Calculated properties

compound, space group, system, theory, remark, result, experimental value
Li2ZrMoO6, #146, at 5 GPa, DFT-PBE, doubtful, electron effective mass 1.46 electron masses, -
InGaAlP3, #8, -, PET-OMat-S+D3(BJ) (machine-learned potential), -, elastic Debye temperature 385.4 K, -
CoMnNiO4, Imma, -, PBE+U, -, lattice constant a 5.881 Å; lattice constant b 5.906 Å; lattice constant c 8.476 Å, -
wurtzite AlN, P63mc, +1.6% uniaxial strain along [11-20], PET-OMAD-S (machine-learned potential), -, volume 10.5 Å³ per atom, unstrained AlN (P63mc): volume = 10.43 Å³/atom (diffraction)